Sn4WTi in Fdd2 ((001) plane strained biaxially by +4.5%) was studied in PET-MAD-S 1.6 (machine-learned potential), where its volume equals 22 Å³/atom.
Within PBE+U, KNa2Fe2F7 in I4/mmm is found to have a volume of 15 Å³/atom.
Within PET-OMAD-S (machine-learned potential), Ga5PSb4 in P4/mmm (remark: doubtful: it relaxed to a cell whose proportions differ from the given one's by over 8%) is found to have a volume of 21 Å³/atom.
Within GGA-PBE, Ga6PNAs3Sb in Cm ((010) plane strained biaxially by -0.5%) is found to have a volume of 22 Å³/atom.
NiPtMg4Li2 in R-3m was studied in PET-OMat-S (machine-learned potential), where its volume equals 16 Å³/atom.
β-gallium monosulfide ((0001) plane strained biaxially by +4.5%) was studied in PBE+D3, where its volume equals 24 Å³/atom. Experimentally, unstrained GaS (P63/mmc) has a volume of 21.57 Å³/atom (diffraction).
Sn3AuZr5 in P63/mcm was studied in SevenNet-l3i5 (machine-learned potential), where its volume equals 22 Å³/atom.
cubic Laves phase yttrium dialuminide ((001) plane strained biaxially by +1.5%) was studied in GGA-PBEsol, where its volume equals 20 Å³/atom.
Within Stillinger-Weber (force field), ZnCdS2 in P-4m2 ((110) plane strained biaxially by -1%) is found to have a volume of 22 Å³/atom.
CeH3O3 in P63/m was studied in GGA-PBE, where its volume equals 10 Å³/atom.
rutile (titania) was studied in GGA-PBE, where its volume equals 11 Å³/atom. Measurements on TiO2 (P42/mnm) find a volume of 10.41 Å³/atom (diffraction).
MoTiN in I-4m2 was studied in PET-OMat-S (machine-learned potential), where its volume equals 12 Å³/atom.